Calculated properties

TaSb4 [C2/c] by DFT (PBEsol) -> volume per atom 27.4 Å3/atom
B20 manganese monosilicide [P213, cubic], (001) biaxial strain, ε = +2.25% by PET-OMat-S (machine-learned potential) -> volume per atom 12.0 Å3/atom; vs experimental value: unstrained MnSi (P213): volume 11.84 Å³/atom (diffraction)
MgCdZn2Te4 [R3m] by r²SCAN-L -> volume per atom 31.6 Å3/atom
delafossite AgInO2 [R-3m], +1.6% biaxial strain in the (11-20) plane by PET-OMAD-S (machine-learned potential) -> volume per atom 14.9 Å3/atom; vs experimental value: unstrained AgInO2 (R-3m): volume 14.63 Å³/atom (diffraction)
Zr2As [P4/nmm] by optB86b-vdW -> volume per atom 19.7 Å3/atom
Zn5STe4 [I-4, tetragonal] by Stillinger-Weber (force field) -> volume per atom 26.5 Å3/atom
SnGe6C [Pm, monoclinic] by hybrid DFT (HSE06) -> volume per atom 21.0 Å3/atom
NaH (sodium hydride) [Fm-3m, cubic] by DFT-LDA -> volume per atom 12.9 Å3/atom; vs experimental value: volume 14.53 Å³/atom (diffraction)
TiLi2K2Te4 [C222, orthorhombic] by hybrid DFT (HSE06) -> volume per atom 33.5 Å3/atom
NiPtAl2 [P4/mmm] by rVV10 -> volume per atom 13.7 Å3/atom
Cd2Be2S3Se [R3m], -0.5% uniaxial strain along [1-100] by MACE-MPA-0 (machine-learned potential) -> volume per atom 20.8 Å3/atom
MoV2TaO6 [R3, rhombohedral], at 5 gigapascals by r²SCAN+rVV10 (remark: doubtful) -> volume per atom 10.6 Å3/atom
In2B2AsP3 [Pm, monoclinic] by DFT (PBEsol) -> volume per atom 18.0 Å3/atom
Mn2FeCo [Pmm2], at 4 GPa by MEAM (force field) -> volume per atom 11.5 Å3/atom
WCoCuAl [P4mm] by PET-OMat-S (machine-learned potential) -> volume per atom 13.0 Å3/atom
B4P2AsSb [Amm2, orthorhombic], at 5 gigapascals by DFT (PBEsol) -> volume per atom 13.1 Å3/atom
indium monotelluride-II by PET-OMAD-S (machine-learned potential) -> volume per atom 29.0 Å3/atom; vs experimental value: volume 29.22 Å³/atom (diffraction)
RuCu4 [R-3m] by r²SCAN+rVV10 -> volume per atom 11.9 Å3/atom
Zn2K3CsSe4 [Cm, monoclinic] by DFT (r2SCAN) -> volume per atom 31.3 Å3/atom
YPtAu2 [P4/mmm] by DFT (PBEsol) -> volume per atom 18.4 Å3/atom
Cu2LaMgP2 [P-3m1, trigonal] by DFT (PBEsol) -> volume per atom 17.0 Å3/atom
HfBi2SrO6 [R3, rhombohedral] by MACE-MPA-0 (machine-learned potential) -> volume per atom 16.1 Å3/atom
Cu2Rb2SSe [Amm2, orthorhombic] by MACE-MPA-0+D3(BJ) (machine-learned potential) -> volume per atom 30.4 Å3/atom
GaAsO4 (gallium arsenate) [I-4, tetragonal] by hybrid DFT (HSE06) -> volume per atom 16.9 Å3/atom; vs experimental value: GaAsO4 (P3121): volume 13.61 Å³/atom (173 K, diffraction)
Ga4AlP2As3 [R3m] by DFT (r2SCAN) -> volume per atom 21.8 Å3/atom
Y6WO12 [R-3], +3% biaxial strain in the (11-20) plane by DFT (r2SCAN) -> volume per atom 14.0 Å3/atom; vs experimental value: unstrained Y6WO12 (R-3): volume 13.45 Å³/atom (diffraction)
Sn2Sb3As3 [Fmm2] by DFT (r2SCAN) -> volume per atom 26.9 Å3/atom
LiNaAl2S4 [I-4] by DFT (r2SCAN) -> volume per atom 21.4 Å3/atom
TiZrSr2O6 [C2/m, monoclinic], (001) biaxial strain, ε = +1.6% by r²SCAN+D3(BJ)-ATM -> volume per atom 13.1 Å3/atom
SnHgPb2Te4 [R3m, rhombohedral] by DFT (PBEsol) -> volume per atom 31.1 Å3/atom
MoW2 [Cmmm, orthorhombic] by MACE-MPA-0 (machine-learned potential) -> volume per atom 15.9 Å3/atom
TiNbMoCu [F-43m], +0.5% biaxial strain in the (001) plane by r²SCAN+SOC -> volume per atom 15.6 Å3/atom